According to DFT (PBEsol), Bi1 Ga1 Pt2 (Pmmn) ((001)-plane biaxial strain: -2%) has a density of states within about 0.2 eV of the Fermi level of 0.392 states/eV per atom, an energy relative to the unstrained cell of 7.799 meV/atom and a mean in-plane stress, positive in tension of -3.049 GPa.

At the DFT-LDA level, rock-salt ZnTe (Fm-3m) shows a density of states within about 0.2 eV of the Fermi level of 0.492 states/eV per atom, a mean Fermi velocity of 6.826 10⁵ m/s, a shear modulus (Hill average) of 27.43 GPa, a Young's modulus (Hill average) of 72.72 GPa, an elastic constant C11 of 123.3 GPa and an elastic constant C12 of 42.47 GPa. Experimentally, ZnTe (F-43m) has a shear modulus of 23.5 GPa and a Young's modulus of 61.3 GPa (bulk sample, nanoindentation).

At the r2SCAN meta-GGA level, B2 La3 N3 Ni2 (I4/mmm) ((001)-plane biaxial strain: +2.4%) shows a density of states within about 0.2 eV of the Fermi level of 0.317 states/eV per atom, an energy relative to the unstrained cell of 11.01 meV/atom and a mean in-plane stress, positive in tension of 5.269 GPa.

According to SCAN, Ag1 Ga1 O1 Te1 (R3m) (at the lattice parameters of AgGaOSe) has a density of states within about 0.2 eV of the Fermi level of 0.343 states/eV per atom.

At the DFT-LDA level, SbNbCl8 (C2/m) shows a density of states within about 0.2 eV of the Fermi level of 0.217 states/eV per atom.

According to SCAN, Zr2CSn MAX phase ((0001)-plane biaxial strain: +0.75%) has a density of states within about 0.2 eV of the Fermi level of 0.368 states/eV per atom.

According to DFT (PBE), face-centered cubic Ag has a density of states within about 0.2 eV of the Fermi level of 0.273 states/eV per atom, a mean Fermi velocity of 14.03 10⁵ m/s, a shear modulus (Hill average) of 28.93 GPa, a Young's modulus (Hill average) of 78.64 GPa, an elastic constant C11 of 113.9 GPa and an elastic constant C12 of 82.71 GPa. As measured, Ag (Fm-3m) has a shear modulus of 29 GPa (fcc), a Young's modulus of 76 GPa (fcc, annealed), a C11 of 124 GPa (single crystal, 300 K) and a C12 of 93.4 GPa (fcc, 298 K).

At the DFT (PBE) level, C15 LuFe2 (Fd-3m) (no spin) shows a density of states within about 0.2 eV of the Fermi level of 2.124 states/eV per atom and an energy relative to the ferromagnetic start of 233.4 meV per Fe atom.

According to DFT (PBE), C5 Ta4 Zr1 (R-3m) ((0001)-plane biaxial strain: -1%) has a density of states within about 0.2 eV of the Fermi level of 0.281 states/eV per atom, an energy relative to the unstrained cell of 4.384 meV/atom and a mean in-plane stress, positive in tension of -6.094 GPa.

According to DFT-LDA, a sheet of O2 V1 has a density of states within about 0.2 eV of the Fermi level of 0.932 states/eV per atom, a largest spin moment on one atom of 0.001 μB and a spin polarisation near the Fermi level of -38.65 %.

According to DFT (PBE), Si4 Ta1 Ti2 Zr1 (Pmm2) (at 3 GPa) has a density of states within about 0.2 eV of the Fermi level of 0.538 states/eV per atom.

According to DFT-LDA, Se1 Te1 V1 (P-6m2) ((0001)-plane biaxial strain: -3.6%) has a density of states within about 0.2 eV of the Fermi level of 0.939 states/eV per atom, a spin polarisation near the Fermi level of -10.92 % and a largest spin moment on one atom of 0.593 μB.

According to DFT (PBE), Ag1 Au2 Co1 (Pmm2) (+1.5% equibiaxial strain in (001), other strain components zero) (remark: doubtful) has a density of states within about 0.2 eV of the Fermi level of 1.105 states/eV per atom and an energy relative to the unstrained cell of 8.436 meV/atom.

At the optB88-vdW level, Pt2 S1 Se1 Te2 (Pm) ((001)-plane biaxial strain: +1%) shows a density of states within about 0.2 eV of the Fermi level of 0.285 states/eV per atom, an energy relative to the unstrained cell of 1.338 meV/atom and a mean in-plane stress, positive in tension of 0.930 GPa.

At the revTPSS level, K2TaBiO6 (Pm) (on the lattice of K2TaNbO6) shows a density of states within about 0.2 eV of the Fermi level of 0.079 states/eV per atom.

According to r2SCAN meta-GGA, Al2 Co1 Pt2 Ti1 (Amm2) has a density of states within about 0.2 eV of the Fermi level of 0.508 states/eV per atom, a spin polarisation near the Fermi level of 26.22 % and a largest spin moment on one atom of 1.242 μB.

At the DFT-LDA level, MoN (P63/mmc) (-0.8% biaxial strain in the (10-10) plane) shows a density of states within about 0.2 eV of the Fermi level of 0.392 states/eV per atom.

According to DFT (PBE), Cu1 S1 (P4_2/mmc) has a density of states within about 0.2 eV of the Fermi level of 0.387 states/eV per atom and a mean Fermi velocity of 6.276 10⁵ m/s.

At the AM05 level, ordered Sn0.1Ge0.9 (Imm2) shows a density of states within about 0.2 eV of the Fermi level of 0.045 states/eV per atom.

At the DFT (PBE) level, Sn3SiGe4 (P-43m) (+1.6% biaxial strain in the (001) plane, other dimensions held) shows a density of states within about 0.2 eV of the Fermi level of 0.047 states/eV per atom, an energy relative to the unstrained cell of 4.753 meV/atom and a mean in-plane stress, positive in tension of 1.759 GPa.

According to DFT-LDA, Mo1 N2 Ta1 (P-6m2) has a density of states within about 0.2 eV of the Fermi level of 0.459 states/eV per atom and a mean Fermi velocity of 4.723 10⁵ m/s.

At the DFT (PBEsol) level, a sheet of Se2 Ta1 (isotropic in-plane strain of +2%) shows a density of states within about 0.2 eV of the Fermi level of 0.803 states/eV per atom, an energy relative to the unstrained cell of 10.48 meV/atom and a mean in-plane stress, positive in tension of 2.586 N/m.

At the DFT-LDA level, B2 N1 P1 (P3m1) shows a density of states within about 0.2 eV of the Fermi level of 0.344 states/eV per atom.

At the WC level, Bi1 Lu1 Sb1 Y1 (R3m) (at the lattice parameters of YLuAsBi) shows a density of states within about 0.2 eV of the Fermi level of 0.160 states/eV per atom and a mean Fermi velocity of 7.891 10⁵ m/s.